tetragonal AlCo2Nb (P4/mmm)
functional: DFT-LDA
DOS within ~0.2 eV of EF: 1.086 states/eV per atom
average vF: 2.616 10⁵ m/s
maximum local spin moment: 0.000 μ_B
measured: AlCo2Nb (Fm-3m): ordered moment 0.67 μB (for Co)

rhombohedral GeBi2I2 (R-3m)
functional: PBE+D3
remark: doubtful
DOS within ~0.2 eV of EF: 0.035 states/eV per atom